B₂NP (P3m1), +2% biaxial strain in the (11-20) plane, other dimensions held
functional: DFT (LDA)
remark: without LO-TO splitting
top zone-centre optical mode: 936 cm^-1

wurtzite InP (P6₃mc), +2.25% shear strain between [11-20] and [1-100]
functional: Vashishta (force field)
remark: without LO-TO splitting
top zone-centre optical mode: 357 cm^-1
observed: unstrained InP (zinc blende, F-43m): highest zone-centre phonon = 302 cm⁻¹ (confocal micro-Raman)

cuprite (Cu₂O)
functional: rigid-ion Morse (force field)
remark: without LO-TO splitting
top zone-centre optical mode: 706 cm^-1
observed: highest zone-centre phonon = 637 cm⁻¹ (Γ4- (Γ15-) mode)

zircon-type ThGeO₄, -1% uniaxial strain along [100]
functional: DFT-r2SCAN
remark: without LO-TO splitting
top zone-centre optical mode: 834 cm^-1

InGaSb2 (P3m1)
functional: DFT-PBE
remark: without LO-TO splitting
top zone-centre optical mode: 212 cm^-1

GaInP₂ (P3m1)
functional: PET-OMAD-S (machine-learned potential)
remark: without LO-TO splitting
top zone-centre optical mode: 346 cm^-1
observed: GaInP2 (alloy, F-43m): highest zone-centre phonon = 372 cm⁻¹ (infrared transmission)

MgCd₂S₃ (P3m1)
functional: DFT-PBEsol
remark: without LO-TO splitting
top zone-centre optical mode: 355 cm^-1

cubic ZnTe
functional: PET-MAD-S 1.6 (machine-learned potential)
remark: without LO-TO splitting
top zone-centre optical mode: 180 cm^-1
observed: highest zone-centre phonon = 177 cm⁻¹ (zinc blende, single crystal, 300 K, off-resonance Raman)

LuLaO₃ (P3m1), +0.75% uniaxial strain along [11-20]
functional: DFT-PBEsol
remark: without LO-TO splitting
top zone-centre optical mode: 528 cm^-1

K2SnGeCl6 (Pm)
functional: SevenNet-0 (machine-learned potential)
remark: without LO-TO splitting
top zone-centre optical mode: 294 cm^-1

AlRuLa₂O₆ (R3̄)
functional: PET-OMat-S (machine-learned potential)
remark: without LO-TO splitting
top zone-centre optical mode: 707 cm^-1

SiGe (P6̄m2), -1.5% biaxial strain in the (10-10) plane, other dimensions held
functional: Tersoff (force field)
remark: without LO-TO splitting
top zone-centre optical mode: 526 cm^-1
observed: Si0.5Ge0.5 (diamond-type random alloy, Fd-3m): highest zone-centre phonon = 490 cm⁻¹ (film, 300 K, Raman scattering)